- tetragonal Sc₂TiN₃ (space group I4/mmm): r2SCAN, quasi-harmonic to first order r2SCAN-calculated average linear thermal expansivity at T = 300 K 8.1 10⁻⁶/K, average linear thermal expansion coefficient from 300 to 1000 K calculated with r2SCAN 9.6 10⁻⁶/K, mode-averaged Grüneisen parameter at 300 K calculated with the r²SCAN functional 1.89, constant-volume thermal pressure coefficient at 300 K from the r2SCAN functional 5.50 MPa/K
- trigonal LiGeSbTe₃ (space group P3m1): Boltzmann equation in r2SCAN+rVV10 mean phonon Γ/ω at 300 K (r2SCAN BTE) 10.98 %
- orthorhombic ordered Mg₀.₅Zn₀.₅S (space group Pna2₁), temperature: 300: Boltzmann equation in r2SCAN+rVV10 average κL at 300 K (BTE, r2SCAN) 12.51 W/mK, minimum principal component of κph(300 K) from the BTE at the r²SCAN level 11.97 W/mK, ratio of maximum to minimum directional lattice thermal conductivity at 300 K from the Boltzmann transport equation with the r2SCAN functional 1.10, mean phonon Γ/ω at 300 K (r2SCAN BTE) 1.11 %, off-diagonal share of the lattice thermal conductivity at 300 K from r2SCAN Boltzmann transport 1.38 %
- inverse perovskite Sr₃GeO (space group Pnma): HSE06 cell volume per atom 25.8 Å^3/atom; vs lab value: volume = 25.73 Å³/atom (diffraction)
- tetragonal HgGa₂GeAs₄ (space group I4̄2m): evGW0 from r2SCAN Eg^dir (evGW₀) 0.50 eV
- tetragonal MgAl₂Te₄ (space group I4̄): HSE06 calculated smallest direct band-gap energy Eg,dir 2.99 eV
- orthorhombic Zn₂AlO₂N (space group Pca2₁), wavelength: 405, thickness: 400, diameter: 20, bias: 0.8, gap: HSE06, bands: semilocal: HSE06, without spin-orbit coupling calculated bandgap of the photodiode absorber 3.07 eV
- tetragonal ordered Hg₀.₂Cd₀.₈Te (space group I4̄), (210) surface plane: r²SCAN E_surf 0.25 J m-2